First-principles data

formula	symmetry	case	method	volume [Å³ per atom]	experimental value
MoIrRuNb	Pmmm	-	DFT (PBEsol)	14.9	-
In2AgCuS4	I-4	-	PET-OMAD-S (machine-learned potential)	22.3	-
MgZn4SeTe4	R3m	-	hybrid DFT (HSE06)	28.7	-
Sr2AuAs	R3m	-	DFT (LDA)	30.4	-
SnO	Fm-3m	-	MACE-MPA-0 (machine-learned potential)	17.5	SnO (P4/nmm): volume = 18.13 Å³/atom (296 K, diffraction)
Bi6Ga5In	P3m1	at 4 GPa	r²SCAN+rVV10	30.2	-
ThAg2K2S4	C2/m	-	DFT (PBEsol)	24.3	-
SrLi4Sb2	R-3m	-	DFT (PBEsol)	22.5	-